First-principles data

compound	space group	case	method	remark	result	measured
FePdNi	Imm2	(0 1 0) surface plane, slab thickness = 3.5 Å	DFT (PBEsol)	-	density of states within about 0.2 eV of the Fermi energy 1.321 states/eV per atom; DOS spin polarization near E<sub>F</sub> -76.25 %; maximum spin magnetic moment on a single atom 3.034 Bohr magnetons	-
CsNa<sub>3</sub>	P4/mmm	-	DFT (PBE)	-	density of states within about 0.4 eV of the Fermi energy 0.698 states/eV per atom	-
KMnS<sub>2</sub>	C2/c	(0 0 1) surface plane, slab thickness = 9.7 Å	RPBE+U	-	net magnetic moment μ 1.0 μ_B/atom	-
Sr<sub>4</sub>Hf<sub>2</sub>ZrTiO<sub>12</sub>	P4/m	-	DFT (PBE)	-	electron band mass 0.76 m_e	-
Ti3Nb2CN4	Cm	neutral N vacancy (site 3 of 4), 30-atom cell, from the pure elements	DFT (PBEsol)	-	defect formation enthalpy ΔH<sub>f</sub> 2.5 eV	-
AgRu	P-6m2	-	DFT (PBE)	-	theoretical energy band gap 0.0 eV	-
Cd<sub>3</sub>HgTe<sub>4</sub>	Cm	(0 1 0) surface plane, slab thickness = 4.6 Å	DFT-LDA	-	IP 5.6 eV	-
ZnAg3	P63/mmc	Cu substituting for Zn, 25% Cu	PBEsol+D3	-	density of states within about 0.4 eV of the Fermi energy 0.292 states/eV per atom	-
CuSnO<sub>2</sub>	P4mm	-	PBE+D3(BJ)	-	V/N 15 Å3/atom	-
boron arsenide	P6<sub>3</sub>/mmc	2D slab, 1-layer	r2SCAN meta-GGA	-	CBM depth below vacuum 4.1 eV	-
HfZrCN	P4/mmm	-	DFT (PBE)	-	a 3.271 angstrom; c-axis lattice parameter 4.620 angstrom; density ρ 9.932 g/cm^3; mean nearest-neighbor separation 2.310 angstrom; minimum distance between any two atoms 2.310 angstrom	-
ferroelectric orthorhombic hafnium oxide	-	(1 0 0) surface plane, slab thickness = 7.9 Å	DFT (PBE)	-	IP 7.1 eV	-
MoSeTe	-	2D slab	HSE06 hybrid DFT	doubtful	IP 5.9 eV	-
Sr3Ir2O7	Ccce	neutral O vacancy (site 1 of 3), 48-atom cell	DFT (PBEsol)	doubtful	density of states within about 0.4 eV of the Fermi energy 0.513 states/eV per atom	-
tetragonal CsAuCl<sub>3</sub> perovskite	-	Cl<sub>i</sub><sup>0</sup> center, 30-atom host supercell, chemical potentials taken from the elemental phases	PET-OMat-S+D3(BJ) (machine-learned potential)	-	defect formation enthalpy ΔH<sub>f</sub> 0.0 eV	-
Cs4HfZrI12	R-3m	neutral I vacancy (next to 1 Zr), 36-atom cell, from the pure elements	PET-OMat-S (machine-learned potential)	-	defect formation enthalpy ΔH<sub>f</sub> 1.9 eV	-
Ga<sub>3</sub>AlP<sub>3</sub>As	R3m	(11-20) surface plane, slab thickness = 9.7 Å	SCAN	-	CBM depth below vacuum 4.4 eV	-
GeCr<sub>2</sub>SiSe<sub>6</sub>	R3	2D slab, 1-layer	DFT-LDA	-	net magnetic moment μ 0.6 μ_B/atom	-
arsenic triselenide	P2<sub>1</sub>/c	-	SevenNet-l3i5+D3(BJ) (machine-learned potential)	-	heat of formation -0.1 eV atom⁻¹	formation enthalpy = -85.9 kJ/mol (at 298 K, by fluorine combustion calorimetry)
NaSi<sub>2</sub>	P4<sub>1</sub>32	(0 0 1) surface plane, slab thickness = 6.4 Å	DFT (PBE)	doubtful: it includes the strain energy of another functional's geometry	surface energy 0.5 J/m²	-
Co<sub>5</sub>Ge<sub>2</sub>Si<sub>3</sub>	C2/m	(1 0 0) surface plane, slab thickness = 17.9 Å	DFT (PBEsol)	-	density of states within about 0.2 eV of the Fermi energy 0.616 states/eV per atom; DOS spin polarization near E<sub>F</sub> 6.44 %; maximum spin magnetic moment on a single atom 0.483 Bohr magnetons	-
Y2Al3SnSi	Cm	In substituting for Sn, 1 in 4	DFT (PBE)	doubtful: it includes the strain energy of another functional's geometry	substitution energy E<sub>sub</sub> 0.2 eV	-
YCI	-	sheet	DFT (PBEsol)	-	work function Φ 4.5 eV	-
disilicon dinitride oxide	Cmc2<sub>1</sub>	(0 1 0) surface plane, slab thickness = 5.5 Å	DFT (PBE)	-	theoretical energy band gap 2.6 eV	-
Ti<sub>2</sub>SiGe	C2/m	(1 0 0) surface plane, slab thickness = 4.4 Å	WC	doubtful: it includes the strain energy of another functional's geometry	surface energy 1.1 J/m²	-
CdZnTe<sub>2</sub>	R3m	(11-20) surface plane, slab thickness = 4.5 Å	DFT (PBE)	-	mean nearest-neighbor separation 2.645 angstrom; film thickness (nucleus to nucleus) 2.929 angstrom; minimum distance between any two atoms 2.591 angstrom	-
beta-silicon nitride	-	Li<sub>i</sub><sup>0</sup> center, in the silicon-rich limit, using a cell of 28 atoms	DFT-LDA	doubtful: it includes the strain energy of another functional's geometry	defect formation enthalpy ΔH<sub>f</sub> 1.8 eV	-
Cs3Mg3BrCl8	Cm	-	DFT (PBEsol)	-	V/N 27 Å3/atom	-
silicon	-	thin film exposing the (001) face, thickness ~10 Å, In replacing the outermost Si atoms	DFT (PBEsol)	doubtful	density of states within about 0.2 eV of the Fermi energy 0.416 states/eV per atom	-
titanium orthosilicate	Cmmm	-	HSEsol	-	theoretical energy band gap 2.6 eV	-
rutile tin dioxide	P4<sub>2</sub>/mnm	(1 0 0) surface plane, slab thickness = 7.1 Å	r2SCAN meta-GGA	-	CBM depth below vacuum 6.2 eV	SnO2 (P42/mnm): electron affinity = 4.45 eV
Al5PAs4	Imm2	(100) surface, 6.0 Å film	PET-MAD-S 1.6 (machine-learned potential)	-	surface energy 0.9 J/m²	-